Simulation summary

Ni₂ZrSb (space group P6₃/mmc, #194) / r2SCAN meta-GGA / E_form -0.59 eV per atom
RbF₃ (space group R3̄m, #166) / G0W0@r2SCAN / lowest direct r2SCAN+G0W0 bandgap 7.47 eV / lowest direct bandgap relative to the fundamental bandgap (one-shot GW from r2SCAN) 0.06 eV
CsPb2Br4Cl (space group I4/mcm) / HSE06 hybrid DFT / calculated bandgap 4.18 eV
GdMg₃ (space group Fm3̄m, #225) / r2SCAN meta-GGA / E_form -0.10 eV per atom
Cs5Pb3F15 (space group R3m) / r2SCAN+rVV10 / mass density 5.70 g/cm3 / energy relative to the most stable decomposition products 23 meV per atom / cohesive energy 3.84 eV per atom
RbFeO₂ (space group Fd3̄m, #227) / r2SCAN meta-GGA / mean atomic volume 18.7 A^3/atom [measured: RbFeO2 (Pbca): volume 16.86 Å³/atom (298 K, diffraction)]
K₂Ge₂O₅ (space group P1, #1) / r2SCAN meta-GGA / mean atomic volume 17.4 A^3/atom
Li₂MnZnP₂ (space group P4/nmm, #129) / HSE06 hybrid DFT / calculated lowest direct bandgap 1.79 eV
NaAg₂PS₄ (space group I4̄2m, #121) / HSE06 hybrid DFT / mean atomic volume 22.8 A^3/atom
Mn₇Cl₁₂ (space group R3̄, #148) / r2SCAN meta-GGA / highest magnetic moment on any atom 4.44 μB / magnetization 0.00 T / energy by which FM order is favored over the best competing order -69 meV per magnetic atom
Na4SiS4 (space group P-421c) / DFT (PBE) / calculated lowest direct bandgap 2.77 eV
KNbSe₂ (space group P6₃/mmc, #194) / DD-r2SCANH with spin-orbit coupling / calculated bandgap 1.39 eV
Ta3W4Al (space group Imm2) / DFT (PBE) / net spin moment 0.00 μB per atom
TlRaLaCuO₅ (space group P2₁, #4) / r2SCAN meta-GGA / net spin moment 0.00 μB per atom
BaYCuTe₃ (space group Cmcm, #63) / r2SCAN+rVV10 / mean atomic volume 30.9 A^3/atom [measured: volume 30.44 Å³/atom (diffraction)]
MgSn2F6 (space group Fdd2) / r2SCAN meta-GGA / mean atomic volume 21.1 A^3/atom
K2AgP (space group Cmcm) / r2SCAN+rVV10 / mean atomic volume 27.4 A^3/atom [measured: volume 28.14 Å³/atom (diffraction)]
MnPtF₆ (space group R3̄, #148) / r2SCAN+U+rVV10 / calculated bandgap 2.21 eV
Ti₂B₂C (space group P6₃/mmc, #194) / r2SCAN meta-GGA / mean atomic volume 9.2 A^3/atom
CsCu₂P (space group R3̄m, #166) / HSE06 hybrid DFT / E_form -0.31 eV per atom
Tm₂WO₆ (space group P4₂/mnm, #136) / DFT (PBE) / mass density 8.56 g/cm3 / energy relative to the most stable decomposition products 61 meV per atom
CaNi₂Si₂ (space group I4/mmm, #139) / r2SCAN meta-GGA / mean atomic volume 15.1 A^3/atom
HgSi₂O₅ (space group C2, #5) / DD-r2SCANH with spin-orbit coupling / calculated bandgap 7.52 eV
Mn₄O₅ (space group P2/c, #13) / r2SCAN meta-GGA / highest magnetic moment on any atom 3.90 μB / magnetization 0.00 T / energy by which FM order is favored over the best competing order -98 meV per magnetic atom
RbAg (space group Fm3̄m, #225) / r2SCAN+rVV10 / net spin moment 0.00 μB per atom
LiZnF₃ (space group Cm, #8) / DFT (PBEsol) / E_form -2.51 eV per atom
Ba₂MgH₆ (space group P3̄m1, #164), start: HSE06 / G0W0@HSE06 / lowest direct QP gap from one-shot GW starting from HSE06 5.20 eV / Eg^dir − Eg (HSE06+G0W0) 0.09 eV
PON (space group R3m, #160) / DFT (PBE) / calculated bandgap 5.06 eV
ThCr2Si2-type BaPd₂As₂ (space group I4/mmm, #139) / r2SCAN meta-GGA / mean atomic volume 21.3 A^3/atom
FeO (space group Immm, #71), start: HSE06 / spin-polarised G0W0@HSE06 / height of the lowest empty d state above the conduction band bottom from one-shot GW on top of HSE06 1.10 eV
Cu₂S (space group Cmcm, #63) / r2SCAN+rVV10 / mean atomic volume 15.8 A^3/atom [measured: Cu2S (P43212): volume 15.02 Å³/atom (diffraction)]
LiGa₄VO₈ (space group C2/m, #12) / r2SCAN+U / calculated bandgap 1.62 eV